GFN1-xTB (tight binding) gives orthorhombic NbW₃Se₈ (#44) (-3% uniaxial strain along [001]) a mean density of states in a window of roughly ±0.4 eV centred on EF of 0.318 states/eV per atom, a strain energy per atom of 8.400 meV/atom and a stress along the uniaxial loading direction (positive for tension) of -4.784 GPa.

DFT (PBEsol) gives RbCaBr3 (Pm-3m) a cell volume per atom of 35.6 Å³/atom.

DFT (PBEsol) gives tetragonal Ca₃Cu₂FeO₆ (#123) (+1% biaxial strain in the (001) plane) a magnetic moment of 0.27 μB per atom.

PBE+D3 gives enargite-type copper selenophosphate (+1% biaxial strain in the (100) plane, other dimensions held) a theoretical energy gap of 0.15 eV. Experimentally, unstrained Cu3PSe4 (Pmn21) has a band gap of 1.35 eV (optical band gap).

PET-MAD-S 1.6 (machine-learned potential) predicts that orthorhombic AgGaOS (#25) has a cell volume per atom of 17.2 Å³/atom.

r2SCAN meta-GGA gives monoclinic Ga₂Al₂SnO₈ (#12) (+1% biaxial strain in the (100) plane) a theoretical energy gap of 3.58 eV.

DFT (PBE) gives cubic lithium fluoride (#225) (+0.5% biaxial strain in the (001) plane) a ρ_calc of 2.561 g/cm^3, a mean nearest-neighbor separation of 2.021 angstrom, a distance from fluorine to the closest atom in its first coordination shell of 2.021 angstrom, a largest F–ligand distance in the first coordination shell of 2.040 angstrom and a strain perpendicular to the (001) plane of -0.409 %. Experiment gives unstrained LiF (NaCl structure, Fm-3m) a density of 2.638 g/cm³.

DFT (PBE) gives orthorhombic V₇WCN₅ (#38) a cell volume per atom of 9.9 Å³/atom.

r2SCAN meta-GGA predicts that Ge8S3Se2Te3 (C2/m) (at 3 GPa) has a cell volume per atom of 21.8 Å³/atom.

rev-vdW-DF2 gives trigonal Sn₂Si₄C₃Ge₃ (#156) (+1.2% biaxial strain in the (0001) plane) a unit-cell edge length a of 3.427 angstrom, a cell length c of 21.04 angstrom, a ρ_calc of 4.683 g/cm^3, a mean nearest-neighbor separation of 2.172 angstrom, a largest Ge–ligand distance in the first coordination shell of 2.452 angstrom and a strain perpendicular to the (0001) plane of -0.415 %.

DFT (PBEsol) predicts that cubic perovskite yttrium orthoaluminate (#221) has a lowest zone-center optical phonon frequency (negative if imaginary) of -98.74 cm^-1.

PET-OMat-S (machine-learned potential) gives hexagonal LaGa₂ (#191) (-1.5% biaxial strain in the (0001) plane) a lowest zone-center optical phonon frequency (negative if imaginary) of 54.27 cm^-1.

DFT (PBE) predicts that rhombohedral ordered Sn₀.₁Ge₀.₇Si₀.₂ (#160) (+2% biaxial strain in the (0001) plane) (remark: doubtful) has a mean density of states in a window of roughly ±0.2 eV centred on EF of 0.040 states/eV per atom.

DFT (PBE) predicts that tetragonal InLiO (#93) (at 8 GPa) has a cell volume per atom of 15.2 Å³/atom.

DFT (PBEsol) gives CaNi2O4 (I41/a) (+1.2% biaxial strain in the (001) plane) a cell volume per atom of 10.8 Å³/atom.

optB88-vdW gives monoclinic TaPt₃S₆Se₂ (#10) (remark: doubtful: the average over energy may be far from the value at the Fermi level itself, and can even change the other way) a mean density of states in a window of roughly ±0.4 eV centred on EF of 0.329 states/eV per atom.

DFT (PBE) predicts that hexagonal PbGe₂C (#187) has a cell volume per atom of 21.7 Å³/atom.

SCAN gives hexagonal Sr₂Pt₅Cd₅ (#187) a mean density of states in a window of roughly ±0.4 eV centred on EF of 0.389 states/eV per atom.

DFT (PBE) predicts that cubic NaAu₂ (#227) (at 2.5 GPa) has a bulk modulus of 86 GPa.

DFT (PBE) gives rhombohedral Li₃SbTe₃S (#160) (remark: without LO-TO splitting) a highest optical phonon frequency at Γ of 375 cm^-1.

DFT (PBE) predicts that bcc nickel has a ρ_calc of 8.885 g/cm^3, a mean nearest-neighbor separation of 2.424 angstrom, a unit-cell edge length a of 2.799 angstrom and a closest interatomic contact involving nickel of 2.424 angstrom. When Ni (bcc, Im-3m) is measured, a = 2.82 Å (film, for GaAs(001), epitaxial on GaAs(001), grown at 170 K). When Ni (fcc, Fm-3m) is measured, the density is 8.9 g/cm³ (298 K).

DFT (PBE) predicts that Ta4VC5 (C2/m) has a cell volume per atom of 10.9 Å³/atom.

DFT (PBEsol) gives rhombohedral ordered MnHf₀.₅Ti₀.₅O₃ (#146) (-0.5% biaxial strain in the (0001) plane) a theoretical energy gap of 0.77 eV.

HSE06 hybrid DFT gives SnSSe (P3m1) a theoretical energy gap of 0.99 eV. When SnSSe (alloy, P-3m1) is measured, the band gap is 1.59 eV (nanostructure, diffuse reflectance).